At the r2SCAN+rVV10 level, Sn2BaP2 (space group R-3m) shows an average volume per atom of 27.4 A^3/atom.

At the r2SCAN level, PtRu3Y2Si4 (space group P-4m2) shows an average volume per atom of 16.6 A^3/atom.

At the r2SCAN level, TiZrHf2N4 (space group P2/m) shows an average volume per atom of 11.3 A^3/atom.

At the r2SCAN level, La3PdCu3 (space group Imm2) shows an average volume per atom of 23.9 A^3/atom.

According to r2SCAN+rVV10, C12H30Cl2N2NiO6 (space group P-1) has an average volume per atom of 7.9 A^3/atom.

According to r2SCAN, AlCo2Sc (space group Pmma) has an average volume per atom of 15.0 A^3/atom.

According to r2SCAN, NbSc2Ge2 (space group P4/mbm) has an average volume per atom of 18.8 A^3/atom.

At the r2SCAN level, Al3Au6Cu (space group P2_1/m) shows an average volume per atom of 17.3 A^3/atom.

According to r2SCAN, NiMgY (space group C2/m) has an average volume per atom of 20.5 A^3/atom.

According to r2SCAN, SnAuMg6 (space group P4/mmm) has an average volume per atom of 20.5 A^3/atom.

According to r2SCAN, AgPt4Ca (space group F-43m) has an average volume per atom of 17.8 A^3/atom.

At the r2SCAN level, InRa2O3Br (space group P4/nmm) shows an average volume per atom of 21.4 A^3/atom.

According to r2SCAN, Ir2Ru3Nb3 (space group Pmmm) has an average volume per atom of 15.3 A^3/atom.

At the r2SCAN+rVV10 level, SrSnSe2 (space group P21/c) shows an average volume per atom of 29.3 A^3/atom.

According to r2SCAN+rVV10, C16H10AuN6NaS6 (space group P21/c) has an average volume per atom of 13.2 A^3/atom.

According to r2SCAN, Fe5Ir (space group Cmmm) has an average volume per atom of 12.4 A^3/atom.

At the r2SCAN level, SnCa2Sr (space group Cmcm) shows an average volume per atom of 38.4 A^3/atom.

According to r2SCAN, HoRh2 (space group Fd-3m) has an average volume per atom of 17.3 A^3/atom. Measurements on it find a volume of 17.06 Å³/atom (diffraction).

According to r2SCAN, TbLaS3 (space group Pnma) has an average volume per atom of 23.6 A^3/atom.

At the r2SCAN level, AgCeGe (space group P6_3mc) shows an average volume per atom of 23.1 A^3/atom. Experiment gives it a volume of 22.98 Å³/atom (diffraction).

At the r2SCAN+rVV10 level, HgSb2I6 (space group P-31m) shows an average volume per atom of 45.4 A^3/atom.

At the r2SCAN level, CuLi2K3F9 (space group P-3m1) shows an average volume per atom of 12.4 A^3/atom.

At the r2SCAN level, AlRu3Ge2 (space group Cmmm) shows an average volume per atom of 13.4 A^3/atom.

According to r2SCAN, BiTl2F5 (space group Immm) has an average volume per atom of 21.1 A^3/atom.